DFT results

BEEF-vdW gives cubic Hf₃Sb (#221) an E_form of -0.23 eV per atom.
Experimentally, SiO2 (P42/mnm) has a highest zone-centre phonon of 966.2 cm⁻¹ (Raman). PBEsol predicts that SiO2 (I41/amd) (remark: without LO-TO splitting) has a highest phonon wavenumber at q = 0 (without LO–TO splitting) of 917 cm^-1.
SCAN+rVV10 gives trigonal HfPbSe₃Te (#156) ((0001)-plane biaxial strain: +1.6%) an average DOS within approximately ±0.2 eV of the Fermi level of 0.192 states/eV per atom.
r²SCAN predicts that tetragonal ScCuSe₂ (#113) (cell parameters taken from ScCuS₂) has a calculated lowest direct band-gap energy E_dir of 0.997 eV.
HISS predicts that monoclinic Mg₄TaNbN₆ (#5) has an average volume per atom of 10.3 Å³/atom.
vdW-DF2 gives trigonal Tl₂ZrF₆ (#164) ((0001)-plane biaxial strain: +2%) an average volume per atom of 18.4 Å³/atom.
PBEsol gives tetragonal TiCu₄ZnAl₂ (#123) a compression modulus of 138 GPa.
rVV10 gives monoclinic Sb₈Te₅S₇ (#6) a maximum zone-centre phonon frequency ω_max of the modelled cell of 286.3 cm^-1, a ΔH_mix relative to Sb₂S₃ (Pnma) and Sb₂Te₃ (Pnma) of 36.38 meV per atom and a hole effective mass mh* harmonically averaged over directions of 0.623 mₑ.
PBEsol gives rhombohedral YGaCO (#166) a mass per unit volume of 5.765 g cm⁻³, an average nearest-neighbor distance of 2.089 Å, a length of lattice vector a of 3.459 Å, a cell length c of 31.14 Å and a Ga-site bond distance averaged over the first neighbor shell of 1.930 Å.
BLYP gives cubic Ba₂NiSbO₆ (#225) (remark: doubtful: the average over energy may be far from the value at the Fermi level itself, and can even change the other way) an average DOS within approximately ±0.4 eV of the Fermi level of 0.536 states/eV per atom.
PBEsol predicts that In2SiBi2 (C2/m) has an average volume per atom of 27.4 Å³/atom.
PBEsol predicts that tetragonal BaZnGa₂Ge (#119) has a basal-plane ρλ of 16.38 10⁻¹⁶ Ω m², a c-axis resistivity scaling figure of merit (ρ0λ) of 34.12 10⁻¹⁶ Ω m², a Poisson's ratio (Voigt–Reuss–Hill average) of 0.289, a vL (polycrystal) of 3.802 km/s, a vt (polycrystal) of 2.070 km/s and a Debye temperature from elastic constants of 247.2 K.